{"compound": "Ti2TaMo3", "space_group": "Cmmm", "method": "EAM (force field)", "remark": "without LO-TO splitting", "highest optical phonon frequency at Γ [cm^-1]": 284}
{"compound": "CSi3", "space_group": "Pmmn", "method": "PBEsol", "remark": "without LO-TO splitting", "highest optical phonon frequency at Γ [cm^-1]": 781}
{"compound": "La2SH4", "space_group": "R-3m", "method": "PET-OMat-S+D3(BJ) (machine-learned potential)", "remark": "without LO-TO splitting", "highest optical phonon frequency at Γ [cm^-1]": 1130}
{"compound": "MgAg2TiSe4", "space_group": "I-4", "system": "+0.75% shear strain between [110] and [001]", "method": "r²SCAN", "remark": "without LO-TO splitting", "highest optical phonon frequency at Γ [cm^-1]": 322}
{"compound": "LuSi (lutetium monosilicide)", "space_group": "Cmcm", "method": "MACE-MPA-0 (machine-learned potential)", "remark": "without LO-TO splitting", "highest optical phonon frequency at Γ [cm^-1]": 293}
{"compound": "Sc2CuGa3", "space_group": "P3m1", "method": "MACE-MPA-0 (machine-learned potential)", "remark": "without LO-TO splitting", "highest optical phonon frequency at Γ [cm^-1]": 234}
{"compound": "Sc2InAl3N6", "space_group": "P-3m1", "method": "PET-OMAD-S (machine-learned potential)", "remark": "without LO-TO splitting", "highest optical phonon frequency at Γ [cm^-1]": 722}
{"compound": "LiVF6", "space_group": "C2/m", "system": "+2.4% uniaxial deformation along [001]", "method": "r²SCAN", "remark": "without LO-TO splitting", "highest optical phonon frequency at Γ [cm^-1]": 688}
{"compound": "CuSc2O", "space_group": "R3m", "system": "+3% biaxial strain in the (0001) plane", "method": "SevenNet-0 (machine-learned potential)", "remark": "without LO-TO splitting", "highest optical phonon frequency at Γ [cm^-1]": 332}
{"compound": "MnPd7", "space_group": "Fm-3m", "system": "in the MnFe7 lattice", "method": "r²SCAN", "remark": "without LO-TO splitting", "highest optical phonon frequency at Γ [cm^-1]": 341}
{"compound": "BaCuAlSi2", "space_group": "I-4m2", "system": "+1.6% uniaxial strain along [001]", "method": "HSE06", "remark": "without LO-TO splitting", "highest optical phonon frequency at Γ [cm^-1]": 350}
{"compound": "ordered AlP0.625Sb0.375", "space_group": "Pm", "system": "(010)-plane biaxial strain: +1.5%", "method": "HSE06", "remark": "without LO-TO splitting", "highest optical phonon frequency at Γ [cm^-1]": 442}
{"compound": "CuAl2-type Ta2Ni", "method": "r²SCAN", "remark": "without LO-TO splitting", "highest optical phonon frequency at Γ [cm^-1]": 343}
{"compound": "delafossite PdCoO2", "space_group": "R-3m", "system": "(0001)-plane biaxial strain: +2.4%", "method": "HSE06", "remark": "without LO-TO splitting", "highest optical phonon frequency at Γ [cm^-1]": 741, "experimental value": "unstrained PdCoO2 (delafossite, R-3m): highest zone-centre phonon 730 cm⁻¹ (single crystal)"}
{"compound": "shandite-type Ni3In2Se2", "system": "16 GPa", "method": "PBEsol", "remark": "without LO-TO splitting", "highest optical phonon frequency at Γ [cm^-1]": 388}
{"compound": "CaAu2In", "space_group": "P4/mmm", "method": "PET-OMAD-S (machine-learned potential)", "remark": "without LO-TO splitting", "highest optical phonon frequency at Γ [cm^-1]": 200}
{"compound": "Mg2Y6Ga3Si", "space_group": "I4mm", "system": "under biaxial strain of -2.4% in the (001) plane, other dimensions fixed", "method": "PBEsol", "remark": "without LO-TO splitting", "highest optical phonon frequency at Γ [cm^-1]": 256}
{"compound": "Li5NI2", "space_group": "Immm", "method": "PET-OMAD-S (machine-learned potential)", "remark": "without LO-TO splitting", "highest optical phonon frequency at Γ [cm^-1]": 604}
{"compound": "SrLi2PtPb", "space_group": "I4mm", "method": "r²SCAN", "remark": "without LO-TO splitting", "highest optical phonon frequency at Γ [cm^-1]": 356}
{"compound": "ordered Y2Se2.5S0.5", "space_group": "P-1", "method": "r²SCAN", "remark": "without LO-TO splitting", "highest optical phonon frequency at Γ [cm^-1]": 260}
{"compound": "AgCuIn2Te4", "space_group": "I-42m", "system": "(001)-plane biaxial strain: +2%", "method": "N12", "remark": "without LO-TO splitting", "highest optical phonon frequency at Γ [cm^-1]": 164}
{"compound": "HfZrPtSe6", "space_group": "P3m1", "system": "shear strain of +3.38% between the [11-20] and [1-100] directions", "method": "rVV10", "remark": "without LO-TO splitting", "highest optical phonon frequency at Γ [cm^-1]": 246}
{"compound": "SnZr3STe7", "space_group": "P3m1", "method": "rVV10", "remark": "without LO-TO splitting", "highest optical phonon frequency at Γ [cm^-1]": 251}
{"compound": "L12 TiPt3", "space_group": "Pm-3m", "method": "PBEsol", "remark": "without LO-TO splitting", "highest optical phonon frequency at Γ [cm^-1]": 177}
{"compound": "CaLa2InN", "space_group": "P4/mmm", "method": "PBEsol", "remark": "without LO-TO splitting", "highest optical phonon frequency at Γ [cm^-1]": 273}
{"compound": "CsNdO2", "space_group": "R-3m", "method": "vdW-DF2", "remark": "doubtful: the run may have ended in a false, metastable or unconverged electronic or spin state; without LO-TO splitting", "highest optical phonon frequency at Γ [cm^-1]": 391}
{"compound": "TaPd2", "space_group": "Immm", "system": "+1.2% biaxial strain in the (001) plane", "method": "HSE06", "remark": "without LO-TO splitting", "highest optical phonon frequency at Γ [cm^-1]": 210}
{"compound": "TiMo2Al9", "space_group": "Fmmm", "method": "PBEsol", "remark": "without LO-TO splitting", "highest optical phonon frequency at Γ [cm^-1]": 406}
{"compound": "MgMnP", "space_group": "P4/nmm", "method": "PBEsol", "remark": "without LO-TO splitting", "highest optical phonon frequency at Γ [cm^-1]": 373}
{"compound": "In3GaP3As", "space_group": "Cm", "system": "-2.4% biaxial strain in the (001) plane", "method": "r²SCAN", "remark": "without LO-TO splitting", "highest optical phonon frequency at Γ [cm^-1]": 369}
{"compound": "MgAl2SnO6", "space_group": "P-3m1", "method": "r²SCAN+D3(BJ)", "remark": "without LO-TO splitting", "highest optical phonon frequency at Γ [cm^-1]": 986}
{"compound": "InSiS3", "space_group": "P-31m", "system": "(0001)-plane biaxial strain: -0.5%", "method": "r²SCAN+D3(BJ)", "remark": "without LO-TO splitting", "highest optical phonon frequency at Γ [cm^-1]": 592}